Calculated properties

Task: estimate the HSEsol result for a two-dimensional structure of Mo$_3$S$_4$SeTe (space group Cm) (thickness of 2 layers) (remark: doubtful).
Answer: CBM depth below vacuum 3.7 eV

Q: What does PW91 give for a sheet of 3R-MoSe2 (space group R3m) (1 layer)?
A: The calculated smallest direct gap is 1.561 eV.
In experiments on bulk MoSe2 (P63/mmc), the smallest direct gap is 1.42 eV (bulk).

Task: estimate the WC result for Cu$_2$ICl (space group P$\bar{4}$m2) (remark: doubtful: it includes the strain energy of another functional's geometry).
Answer: CuI–CuCl mixing energy (F$\bar{4}$3m endmembers as reference) 26.78 meV per atom

Task: estimate the HSE06@PBE result for wurtzite ZnSe (space group P63mc).
Answer: calculated smallest direct gap 2.422 eV
In the lab, it shows a band gap of 2.8 eV (wurtzite, 0 K, direct).

Q: What does vdW-DF-C09 give for a two-dimensional structure of Zr$_2$TiSnS$_8$?
A: The E$_{vac}$ − E$_{VBM}$ is 6.2 eV.

Q: What does r²SCAN+D3(BJ)-ATM give for a neutral missing O atom (next to 3 Mg and 3 Zn) in Mg$_5$Zn$_2$O$_7$ (space group C2/m) (56-atom supercell, elemental reference states)?
A: The energy of formation is 5.8 eV.

Q: What does PET-OMat-S (machine-learned potential) give for the (010) face of manganese pyrovanadate (Mn$_2$V$_2$O$_7$) (space group C2/m) (thickness t = 12.8 Å)?
A: The surface energy σ is 0.6 J/m².

Q: What does r2SCAN give for a neutral Ag vacancy in KAgTe (space group P4/nmm) (24-atom cell, from the pure elements) (remark: doubtful: it includes the strain energy of another functional's geometry)?
A: The energy of formation is 0.5 eV.

Task: estimate the r2SCAN result for the (10-10) surface of SrCu4As2 (space group R-3m) (3.6 Å film) (remark: doubtful: it includes the strain energy of another functional's geometry).
Answer: surface energy σ 1.1 J/m²

Q: What does PBE give for the (110) face of rock-salt scandium phosphide (thickness t = 11.3 Å)?
A: The surface energy σ is 1.5 J/m².

Q: What does LDA give for the (110) surface of Cd2SSe (space group P4/mmm) (13.8 Å film)?
A: The work function φ is 5.2 eV.

Task: estimate the HSEsol result for a neutral missing Zn atom (site 4 of 6) in MgZn$_3$O$_4$ (space group P3m1) (48-atom simulation cell) (remark: doubtful: the moment doesn't fit the electron count, so bands are partly filled on this k-mesh).
Answer: calculated largest energy gap near the Fermi level 1.872 eV, calculated E$_{gap}$ (HOMO-LUMO) 0.000 eV, total magnetization of the cell 0.516 Bohr magnetons and maximum atom-resolved spin moment 0.338 Bohr magnetons
When MgZn3O4 (alloy, P63mc) is measured, the band gap is 3.83 eV (film, optical absorption).